| formula | symmetry | case | functional | remark | result | experimental value |
|---|---|---|---|---|---|---|
| CdHg3Te4 | R3m | - | HSE03 | - | computed energy gap between occupied and unoccupied states 0.000 eV | - |
| c-Hf3N4 | - | Na-on-Hf substitution (Na_Hf), 1 in 12 | r2SCAN | - | computed largest energy gap near the Fermi level 1.717 eV; computed energy gap between occupied and unoccupied states 0.000 eV | undoped Hf3N4 (I-43d): band gap = 1.8 eV (at an unstated temperature, by x-ray absorption and emission) |
| La4PtSeS2 | No. 10 | Br-on-S substitution (Br_S) (site 1 of 2), 1 in 8 | r2SCAN | - | lattice parameter along the a axis 7.420 Å; b-axis lattice constant 4.183 Å; lattice parameter c 7.485 Å; ⟨dNN⟩ (dopant site, 6-fold coordination) 3.075 Å; ΔV_atom/V_atom 0.695 % | - |
| CsKIn2O2 | No. 1 | - | SOGGA | - | volume per atom 24.6 A^3/atom | - |
| Ag2In2Sn(1 0 1) surface | No. 127 | 6.1 Å film | HSE06 | - | workfunction 4.02 eV | - |
| Mg4Sc4CoNi | No. 65 | - | mBEEF | doubtful: it includes the strain energy of another functional's geometry | excess enthalpy over a mechanical mixture of I4/mmm Mg2Sc2Co and I4/mmm Mg2Sc2Ni 12.53 meV/atom | - |
| B2 BeCu | - | Si-on-Be substitution (Si_Be), 1 in 16 | r2SCAN+rVV10 | - | density of electronic states g(E) within roughly 0.4 eV on either side of the Fermi level 0.235 states/eV per atom | - |
| V8Pd | No. 139 | - | PET-OMat-S (machine-learned potential) | - | elastic tensor component C44 43.74 GPa; frequency of the highest optical mode at Γ in the computed cell 299.2 cm-1; Poisson's ratio (Voigt–Reuss–Hill average) 0.372; longitudinal wave velocity of the polycrystalline aggregate 5.911 km s⁻¹; vt (polycrystal) 2.669 km s⁻¹; Debye temperature from elastic constants 375.2 K | - |
| Pt2NiSi4(11-20) surface | No. 166 | 3.8 Å film | SevenNet-0 (machine-learned potential) | - | surface energy per unit area 0.96 J/m² | - |
| La6Sb5Se | C2/m | - | r2SCAN | - | lattice parameter along the a axis 7.953 Å; b-axis lattice constant 13.77 Å; lattice parameter c 7.952 Å | - |
| Ba2TiO4 | No. 14 | Fe-on-Ti substitution (Fe_Ti), 1 in 4 | TM | doubtful: it includes the strain energy of another functional's geometry | energy of substitution 6.21 eV | - |
| BiBr | No. 2 | Sn-on-Bi substitution (Sn_Bi) (site 1 of 4), 1 in 16 | r2SCAN+D3(BJ) | - | energy of substitution 0.37 eV | - |
| InGa2AlO6(1 1 0) surface | No. 15 | 13.0 Å film | PBEsol+D3 | - | CBM depth below vacuum 4.67 eV | - |
| Cs2Cd2SPo2(0 1 0) surface | No. 12 | 9.4 Å film | r2SCAN+rVV10 | - | CBM depth below vacuum 2.95 eV | - |
| Zr3Fe2Ir | No. 123 | Ag-on-Ir substitution (Ag_Ir), 1 in 4 | PBEsol+DMFT | - | max. long-lived d moment (PM state) 0.583 μB; maximum instantaneous local moment of a d shell 1.777 μB | - |
| KAcCl4 | No. 123 | Cs-on-K substitution (Cs_K), 1 in 4 | HSE06 | - | computed largest energy gap near the Fermi level 5.813 eV; computed energy gap between occupied and unoccupied states 5.813 eV | - |
| Mg2AuAg | No. 123 | Cd-on-Mg substitution (Cd_Mg), 1 in 16 | PBEsol | - | density of electronic states g(E) within roughly 0.4 eV on either side of the Fermi level 0.281 states/eV per atom | - |
| La2IrRhB2N2 | No. 115 | - | r2SCAN | - | volume per atom 14.1 A^3/atom | - |
| CsLi2BiBr6 | No. 148 | Ti-on-Bi substitution (Ti_Bi), 1 in 4 | ωB97X | - | computed energy gap between occupied and unoccupied states 8.300 eV; total spin magnetic moment of the cell 1 μB; maximum site-projected spin moment 0.905 μB | - |
| MgSbSe2I | C2/m | (010) surface, 6.1 Å film | PBEsol | - | computed E_gap 0.88 eV | - |
| NbPo2H | No. 160 | sheet, 2 layers | HSE06+D3 | - | vertical distance between the top and bottom atoms 11.52 Å; mean interlayer d-spacing 7.522 Å | - |
| GaAl2PAs2(0 0 1) surface | No. 71 | 11.3 Å film | r2SCAN+D3(BJ) | - | workfunction 4.67 eV | - |
| Sn5Ge3O8 | No. 25 | sheet, 2 layers | LDA | doubtful | ionization potential 4.55 eV | - |
| BaPbHf2O6 | Amm2 | In substituting for Pb, 1 in 4 | r2SCAN | - | total spin magnetic moment of the cell 1 μB; maximum site-projected spin moment 0.235 μB | - |
| Zr2AuC | No. 11 | - | HSE12 | - | density of electronic states g(E) within roughly 0.4 eV on either side of the Fermi level 0.385 states/eV per atom | - |
| CrPt5As | No. 123 | Au-on-Pt substitution (Au_Pt) (12-fold site), 1 in 20 | r2SCAN | - | density of electronic states g(E) within roughly 0.4 eV on either side of the Fermi level 0.631 states/eV per atom; spin polarization P close to the Fermi level 64.53 %; total spin magnetic moment of the cell 14.08 μB; maximum site-projected spin moment 3.383 μB | - |
| VRu2Zn | Fm-3m | (110) surface, 6.3 Å film | HSE06 | doubtful: it includes the strain energy of another functional's geometry | surface energy per unit area 2.49 J/m² | - |
| Ag12In2Sn | No. 87 | - | r2SCAN | - | volumetric mass density 9.956 g/cm^3; average nearest-neighbor distance 2.920 Å; lattice parameter along the a axis 6.596 Å; lattice parameter c 12.60 Å; mean nearest-neighbour (NN) distance of indium for a coordination number of 12 2.958 Å; mean nearest-neighbour (NN) distance of tin for a coordination number of 12 2.969 Å | - |
| KLiMgO2 | No. 12 | neutral missing O atom (v_O) (5-fold site), 30-atom cell | DD-RSH-CAM | doubtful | computed largest energy gap near the Fermi level 3.772 eV | - |
| TaWCN | P-6m2 | neutral N vacancy, 32-atom cell, from the pure elements | PET-MAD-S 1.6 (machine-learned potential) | - | E_f 2.28 eV | - |
| CdZn2O3 | No. 119 | - | HISS | - | computed E_gap 2.54 eV | - |
| Hf2Zr3Se7Te3 | No. 1 | P-on-Se substitution (P_Se) (site 4 of 7), 1 in 14 | LDA | - | density of electronic states g(E) within roughly 0.4 eV on either side of the Fermi level 0.193 states/eV per atom | - |